Q: What does r2SCAN give for RbIrSe2 (space group P-3m1, no. 164)?
A: The theoretical density is 7.385 g cm⁻³, the mean NN distance is 2.755 Å, the cell parameter a is 3.880 Å, the c is 7.512 Å and the average Rb-site bond length (8 nearest neighbors) is 3.490 Å.

Q: What does rVV10 give for AgZn2AlO4 (space group I-42m, no. 121) (remark: doubtful: it includes the strain energy of another functional's geometry)?
A: The ΔH_f is -1.8 eV per atom.

Q: What does r2SCAN give for SrAgO2 (space group P4/mmm, no. 123)?
A: The cell parameter a is 4.199 Å, the c is 3.360 Å, the theoretical density is 6.378 g cm⁻³, the mean NN distance is 2.247 Å, the shortest Sr–X distance (X in the first shell) is 2.689 Å and the maximum distance from Sr to its first-shell neighbors is 2.689 Å.

Task: estimate the HSE06 result for AgCuIn2Te4 (space group I-42m, no. 121) (+1% biaxial strain in the (001) plane).
Answer: computed bandgap 0.7 eV

Task: estimate the vdW-DF2 result for epsilon-InSe (+3.38% shear strain between [1-100] and [0001]) (remark: doubtful: the k-points may have missed a band edge, or a crossing of bands).
Answer: computed smallest direct gap 0.361 eV
Experimentally, unstrained InSe (P-6m2) has a band gap of 1.31 eV (4 K, near-band-edge photoluminescence peak).

Q: What does PBEsol give for Ga3BN2P2 (space group P-4m2, no. 115) (on the lattice of Al3BN2P2)?
A: The computed bandgap is 0.4 eV.

Q: What does r2SCAN give for CdZn4Se4Te (space group Imm2, no. 44)?
A: The V/N is 25 Å3/atom.

Q: What does LDA give for InNbO4 (space group C2/m, no. 12)?
A: The computed bandgap is 3.5 eV.

Q: What does PET-OMat-S (machine-learned potential) give for Cu2PtAl3 (space group Cmmm, no. 65)?
A: The ΔH_f is -0.4 eV per atom.

Q: What does HSE12s give for TaN2F4 (space group P-1) (-1.5% uniaxial strain along [001])?
A: The near-Fermi-level density of states (DOS, window half-width ≈ 0.2 eV) is 0.680 states/eV per atom.

Task: estimate the MACE-MPA-0 (machine-learned potential) result for Ti3Pb (space group Cmcm, no. 63).
Answer: ΔH_f -0.1 eV per atom

Q: What does TASK give for BaHfSb2O8 (space group P-3m1)?
A: The computed bandgap is 4.0 eV.

Q: What does PBEsol+DMFT give for Ti2Se (space group P63/mmc, no. 194)?
A: The largest local d moment surviving at long times in the paramagnet is 0.126 μB, the instantaneous d-shell moment (maximum over sites) is 1.632 μB and the mass enhancement factor is 1.214.

Task: estimate the DD-RSH-CAM result for Rb2Cs2HgP2 (space group R-3m, no. 166).
Answer: computed bandgap 1.9 eV

Task: estimate the HSE06 result for TiGeO4 (space group I-4m2).
Answer: computed smallest direct gap 4.268 eV

Q: What does evGW0@r2SCAN give for Ga5C3N (space group P63mc, no. 186) (on the lattice of Al5C3N)?
A: The computed smallest direct gap is 1.786 eV.